First-principles data

compound	symmetry	system	theory	remark	result	observed
monoclinic BaMg$_{2}$Sb$_{2}$	C2/m, No. 12	-	DFT-LDA	-	V/N 30.6 Å3/atom	BaMg2Sb2 (P-3m1): volume 31.92 Å³/atom (diffraction)
CsCl-type YAu	-	-	DFT (PBEsol)	-	compression modulus 96 GPa	-
tetragonal ScYAl$_{2}$N$_{4}$	P4mm, No. 99	-	DFT (PBE)	doubtful: it includes the strain energy of another functional's geometry	formation energy from the elements -1.30 eV atom⁻¹	-
A15 Mo$_{3}$Al	-	under an applied pressure of 6 GPa	DFT (PBEsol)	-	V/N 14.5 Å3/atom	-
GaAlP2	R3m	-	PBE+D3(BJ)	-	V/N 20.2 Å3/atom	-
Cu2HgI4	P-42m	-	DFT (PBEsol)	-	frequency of the lowest Γ-point optical mode (negative values denote imaginary frequencies) 35.52 cm^-1	-
CaSnN2	R-3m	-	DFT (PBEsol)	-	density 4.136 g/cm3; average nearest-neighbor distance ⟨d$_{NN}$⟩ 2.038 Å; lattice parameter a 3.758 Å; unit-cell parameter c 18.39 Å; average Sn-site bond length (2 nearest neighbors) 1.896 Å	-
tetragonal zirconium difluoride (ZrF$_{2}$)	I4/mmm, No. 139	-	r2SCAN meta-GGA	-	basal-plane ρλ 28.21 10⁻¹⁶ Ω m²; out-of-plane (c-axis) ρλ product 6.024 10⁻¹⁶ Ω m²	-
CsCl-type IrGa	-	-	DFT (PBEsol)	-	compression modulus 246 GPa	-
alpha-ThSi2-type calcium disilicide	-	-	r2SCAN meta-GGA	-	out-of-plane (c-axis) ρλ product 33.35 10⁻¹⁶ Ω m²	-
HgAl2Se4	I-4	on the lattice of HgAl2S4	DFT (PBEsol)	-	arithmetic mean of the Voigt and Reuss shear moduli 21.91 GPa; Young's modulus (Voigt–Reuss–Hill average) 59.63 GPa; second-order elastic constant C$_{11}$ 94.10 GPa; second-order elastic constant C$_{12}$ 50.65 GPa; second-order elastic constant C$_{13}$ 67.04 GPa	-
hexagonal osmium (Os)	P6$_{3}$/mmc, No. 194	under an applied pressure of 1.5 GPa	r2SCAN meta-GGA	-	e-ph resistivity at room temperature (I ∥ ab) 8.427 μΩ·cm; c-axis ρ$_{e}$-ph at room temperature 5.593 μΩ·cm; electron-phonon mass enhancement parameter λ 0.433; electronic mean free path ℓ at room temperature 8.402 nm	Os (P63/mmc) at ambient pressure: resistivity 8.1 μΩ cm (polycrystal, 273 K, handbook value), electron–phonon coupling constant 0.39 (by McMillan's formula); Os (hcp, P63/mmc) at ambient pressure: resistivity 9.1 μΩ cm (polycrystal, 295 K)
hexagonal Mg$_{3}$In	P6$_{3}$/mmc, No. 194	-	PET-OMat-S (machine-learned potential)	-	V/N 22.6 Å3/atom	-
HgPb3F8	Pm-3m	-	DFT (PBEsol)	-	V/N 16.3 Å3/atom	-
trigonal BaAlGeH	P3m1, No. 156	-	DFT (PBEsol)	without LO-TO splitting	ω$_{max}$(Γ) 1244 cm^-1	highest zone-centre phonon 1250 cm⁻¹ (powder, infrared and inelastic neutron scattering)
cubic trinickel silicide (Ni$_{3}$Si)	Pm$\bar{3}$m, No. 221	-0.8% strain applied along the [110] axis	DFT (PBEsol)	doubtful	electron-phonon mass enhancement parameter λ 0.104; electronic mean free path ℓ at room temperature 10.53 nm	-